With PBEsol+DMFT, we obtain for Co2Ni3Ag (P4/mmm) a maximum dynamically screened moment of a d shell in the paramagnetic state of 1.295 Bohr magnetons, a maximum instantaneous local moment of a d shell of 1.755 Bohr magnetons and a mass enhancement factor of 3.089.

With HSE06, we obtain for Mo₄CuPt₃ (Amm2, orthorhombic) a ΔHf of -0.19 eV per atom.

With r2SCAN, we obtain for Ga₆N₅P (P31m, trigonal) a cell volume per atom of 12.6 Å³ per atom.

With EAM (force field), we obtain for AgCuAl₃ (I4mm, tetragonal) a GH of 33.08 GPa, an aggregate Young's modulus Y (VRH) of 89.57 GPa, an elastic modulus C11 of 165.9 GPa, an elastic modulus C12 of 70.96 GPa, an elastic modulus C13 of 86.94 GPa and an elastic modulus C33 of 111.8 GPa.

With mBJ, we obtain for Mg₃N₂ (P6₃/mmc, hexagonal) a calculated VBM–CBM gap of 2.64 eV. When Mg3N2 (anti-bixbyite, Ia-3) is measured, the band gap is 2.8 eV.

Calculations on spinel CdIn2O4 (Fd-3m) (-1% biaxial strain in the (110) plane) with PBEsol yield a calculated smallest valence-to-conduction band gap at the same k-point of 1.062 eV.

Calculations on SrAuSn (P4/nmm, tetragonal) (with the lattice vectors of SrRhSn) with HISS yield a calculated VBM–CBM gap of 0.00 eV.

Calculations on Cd₂Mg₂SSe₃ (Amm2, orthorhombic) with r2SCAN yield a CBM effective mass of 0.18 m_e.

With GFN1-xTB (tight binding), we obtain for wurtzite InP (P63mc) (+1% uniaxial strain along [1-100]) a cell volume per atom of 26.8 Å³ per atom. In experiments on unstrained InP (F-43m), the volume is 25.27 Å³/atom (diffraction).

Calculations on Fe7Ga (Fm-3m) with r2SCAN yield a DOS within ~0.2 eV of EF of 0.613 states/eV per atom, a spin polarization near EF of -61.50 % and a maximum local spin moment of 2.968 Bohr magnetons.

With optB88-vdW, we obtain for MgSn₂Bi₂ (Cmc2₁, orthorhombic) (with the lattice vectors of MgSn₂Sb₂) a calculated VBM–CBM gap of 0.00 eV.

Calculations on InBiS (P2₁/m, monoclinic) with LDA yield a ΔHf of -0.34 eV per atom.